Si2TeO3 (space group C2) by DFT-PBE -> average volume per atom 20.0 Å³/atom
NiFe (space group Pm-3m), at 7.5 GPa by DFT-PBE -> average volume per atom 11.2 Å³/atom [observed: NiFe (P4/mmm) at ambient pressure: volume = 11.49 Å³/atom (diffraction)]